First-principles data

## KHgCl₃ [Pm3̄m]
vdW-DF3-opt2 results
isotropic Poisson ratio (VRH): 0.374
vL (polycrystal): 3.411 km s⁻¹
polycrystalline transverse sound velocity: 1.533 km s⁻¹
elastic Debye temperature θD: 167.3 K

## C15 TiCo₂ [Fd3̄m]
GGA-PBEsol results
isotropic Poisson ratio (VRH): 0.279
vL (polycrystal): 7.043 km s⁻¹
polycrystalline transverse sound velocity: 3.901 km s⁻¹
elastic Debye temperature θD: 570.1 K

## Cd₃SbI₃ [Pm3̄m]
optB88-vdW results
isotropic Poisson ratio (VRH): 0.305
vL (polycrystal): 3.149 km s⁻¹
polycrystalline transverse sound velocity: 1.668 km s⁻¹
elastic Debye temperature θD: 172.5 K

## Ba₄Pt [Pm3̄m]
HSE results
isotropic Poisson ratio (VRH): 0.249
vL (polycrystal): 2.548 km s⁻¹
polycrystalline transverse sound velocity: 1.472 km s⁻¹
elastic Debye temperature θD: 129.7 K

## diamond (C)
GGA-PBEsol results
isotropic Poisson ratio (VRH): 0.079
Vickers hardness (empirical model): 79.65 GPa
vL (polycrystal): 18.03 km s⁻¹
polycrystalline transverse sound velocity: 12.19 km s⁻¹
elastic Debye temperature θD: 2227 K
observed: Poisson's ratio 0.07 (diamond, CVD), Vickers hardness 96 GPa, longitudinal speed of sound 18000 m/s (diamond), transverse speed of sound 12.35 km/s (295 K, Voigt-Reuss-Hill average of measured elastic constants), Debye temperature 2240 K (diamond, 0 K)

## NaBaCdSb [F4̄3m]
GGA-PBEsol results
isotropic Poisson ratio (VRH): 0.308
vL (polycrystal): 2.900 km s⁻¹
polycrystalline transverse sound velocity: 1.527 km s⁻¹
elastic Debye temperature θD: 161.4 K

## K2PdF6 [Fm-3m]
HSE results
isotropic Poisson ratio (VRH): 0.295
vL (polycrystal): 3.039 km s⁻¹
polycrystalline transverse sound velocity: 1.637 km s⁻¹
elastic Debye temperature θD: 214.8 K

## Ga2InAs2Sb [P3m1]
r²SCAN results
remark: doubtful: two programs disagree under PBEsol
isotropic Poisson ratio (VRH): 0.257
Vickers hardness (empirical model): 5.052 GPa
polycrystalline transverse sound velocity: 2.479 km s⁻¹
elastic Debye temperature θD: 274.3 K